How well do first-principles methods describe HfMnGe (P-62m)?

### Lattice constant a
| source | value | notes |
|---|---|---|
| GGA-PBEsol | 6.536 Å | calculated |
| lab | 6.699 Å | - |

### Lattice constant c
| source | value | notes |
|---|---|---|
| GGA-PBEsol | 3.767 Å | calculated |
| r²SCAN | 3.774 Å | calculated |
| lab | 3.803 Å | - |